{"formula": "tetragonal ordered InSb₀.₅P₀.₅", "sg": "P-4m2", "xc": "DFT (LDA)", "volume [Å³ per atom]": 29}
{"formula": "MgSiNi3", "sg": "Pm-3m", "xc": "DFT-PBEsol", "volume [Å³ per atom]": 15}
{"formula": "HgH2", "sg": "P42/mnm", "xc": "DFT (r2SCAN)", "volume [Å³ per atom]": 16}
{"formula": "Ta", "sg": "Im-3m", "xc": "PET-OMAD-S (machine-learned potential)", "volume [Å³ per atom]": 18, "measured": "volume 18.06 Å³/atom (diffraction)"}
{"formula": "hexagonal TiTaCo₆", "sg": "P-6m2", "xc": "DFT (r2SCAN)", "volume [Å³ per atom]": 11}
{"formula": "tetragonal TaAl", "sg": "P4/mmm", "xc": "vdW-DF", "volume [Å³ per atom]": 17}
{"formula": "beta-Li₃N", "xc": "WC", "volume [Å³ per atom]": 9, "measured": "Li3N (P6/mmm): volume 11.36 Å³/atom (diffraction)"}
{"formula": "hexagonal ordered Si₀.₅Ge₀.₅", "sg": "P-6m2", "xc": "DFT-PBEsol", "volume [Å³ per atom]": 21}
{"formula": "rocksalt ScAs", "sg": "Fm-3m", "xc": "DFT (r2SCAN)", "volume [Å³ per atom]": 21, "measured": "volume 20.39 Å³/atom (diffraction)"}
{"formula": "tetragonal YC₂", "sg": "I4/mmm", "xc": "DFT-PBEsol", "volume [Å³ per atom]": 13, "measured": "volume 13.95 Å³/atom (diffraction)"}
{"formula": "hexagonal MoP", "sg": "P-6m2", "case": "at a pressure of 2 GPa", "xc": "PET-OMAD-S (machine-learned potential)", "volume [Å³ per atom]": 14, "measured": "MoP (P-6m2) at ambient pressure: volume 14.35 Å³/atom (diffraction)"}
{"formula": "tetragonal YLuPt₂Sb₂", "sg": "P-4m2", "xc": "PET-OMAD-S (machine-learned potential)", "volume [Å³ per atom]": 23}
{"formula": "NbRh3", "sg": "Pm-3m", "xc": "DFT (r2SCAN)", "volume [Å³ per atom]": 14, "measured": "volume 14.34 Å³/atom (diffraction)"}
{"formula": "cubic Na₂AuSn", "sg": "F-43m", "xc": "DFT (r2SCAN)", "volume [Å³ per atom]": 21}
{"formula": "tetragonal TiSiC₂", "sg": "P-4m2", "xc": "DFT (LDA)", "volume [Å³ per atom]": 11}
{"formula": "LiRuGa2", "sg": "Fm-3m", "xc": "DFT-PBEsol", "volume [Å³ per atom]": 13, "measured": "volume 14.03 Å³/atom (diffraction)"}